r2SCAN+D3(BJ) run on Al2TeSBr2 (P-1) finished: average volume per atom = 29.8 A^3/atom
r2SCAN-L run on Zr2InB2 (Cmmm) finished: average volume per atom = 15.4 A^3/atom
AM05 run on calcium nitride (P-3m1) finished: average volume per atom = 17.1 A^3/atom
PBEsol run on Ga3AlN4 (gallium aluminum nitride) (Amm2), +1.5% uniaxial strain parallel to [001] finished: average volume per atom = 11.2 A^3/atom
HSE06 run on TaMo3Au2 intermetallic (Amm2) finished: average volume per atom = 16.3 A^3/atom
PBEsol run on BaCa3Ir2Ag2N2 (Fmmm) finished: average volume per atom = 20.2 A^3/atom
PET-OMAD-S (machine-learned potential) run on Rb2AuCuSe2 (C2/m) finished: average volume per atom = 33.4 A^3/atom
r²SCAN run on InAl4AsSb4 (R3m), -1.5% uniaxial strain parallel to [11-20] finished: average volume per atom = 29.0 A^3/atom
LDA run on InGaAl3P5 (indium gallium aluminum phosphide) (R3m) finished: average volume per atom = 20.9 A^3/atom
HSE06 run on BaSr3Cl4F4 (I4mm) finished: average volume per atom = 23.0 A^3/atom
HSE12s run on Ti3Au (P4/mmm) finished: average volume per atom = 17.0 A^3/atom; vs observed: Ti3Au (Pm-3m): volume = 17.83 Å³/atom (diffraction)
r²SCAN run on In5Ga3Sb8 (indium gallium antimonide) (I-4m2) finished: average volume per atom = 32.8 A^3/atom
PBEsol run on alpha-cristobalite silica, under biaxial strain of +0.5% in the (001) plane finished: average volume per atom = 15.1 A^3/atom; vs observed: unstrained SiO2 (P41212): volume = 14.36 Å³/atom (301 K, diffraction)
r²SCAN run on rock salt calcium oxide (Fm-3m), -0.8% uniaxial strain parallel to [110] finished: average volume per atom = 13.7 A^3/atom; vs observed: unstrained CaO (Fm-3m): volume = 13.92 Å³/atom (300 K, diffraction)
Stillinger-Weber (force field) run on Cd2SeTe (Pmn21) finished: average volume per atom = 30.7 A^3/atom
LDA run on VRh3 (Pm-3m), -2.4% uniaxial strain along [001] finished: average volume per atom = 12.9 A^3/atom; vs observed: unstrained VRh3 (Pm-3m): volume = 13.66 Å³/atom (diffraction)
r²SCAN run on MnCo5P (P4/mmm) (remark: doubtful) finished: average volume per atom = 11.5 A^3/atom
SG4 run on BaAuSeF (P4/nmm) finished: average volume per atom = 21.1 A^3/atom
HSE06 run on NbNiAg intermetallic (P63/mmc) finished: average volume per atom = 14.8 A^3/atom
rVV10 run on Ta2Se (P4/nmm), +2.4% uniaxial strain along [100] finished: average volume per atom = 19.9 A^3/atom; vs observed: unstrained Ta2Se (P4/nmm): volume = 18.67 Å³/atom (diffraction)
PBEsol run on LaAlS2 (lanthanum aluminum sulfide) (Pmn21) finished: average volume per atom = 20.7 A^3/atom
CHGNet 0.3.0 (machine-learned potential) run on B20 PtAl, under biaxial strain of -1.6% in the (111) plane finished: average volume per atom = 14.8 A^3/atom
optPBE-vdW run on Nb3SeS5 (R3) finished: average volume per atom = 20.6 A^3/atom
HSE06 run on SbGa3P4 (P3m1) finished: average volume per atom = 22.8 A^3/atom
PET-OMat-S (machine-learned potential) run on Ti2N2Se (P-3m1) finished: average volume per atom = 13.1 A^3/atom
r²SCAN run on ScTiMn4 intermetallic (F-43m) (remark: doubtful) finished: average volume per atom = 16.6 A^3/atom
GFN1-xTB (tight binding) run on MoWS2Se2 (Cm) (remark: doubtful: it relaxed to a cell whose proportions differ from the given one's by over 8%) finished: average volume per atom = 18.1 A^3/atom
r2SCAN+rVV10 run on BaLiP (barium lithium phosphide) (P63/mmc) finished: average volume per atom = 25.4 A^3/atom
rVV10 run on Au4Se4Br3Cl (P1) finished: average volume per atom = 28.1 A^3/atom
r²SCAN run on Ca3SiO (Imma), -1.2% uniaxial strain along [010] finished: average volume per atom = 20.6 A^3/atom; vs observed: unstrained Ca3SiO (Pnma): volume = 20.98 Å³/atom (diffraction)
PBEsol+D3(BJ) run on B3 magnesium selenide, under biaxial strain of +2.4% in the (111) plane finished: average volume per atom = 26.0 A^3/atom
r²SCAN run on NaRuO3 (R-3c) finished: average volume per atom = 10.8 A^3/atom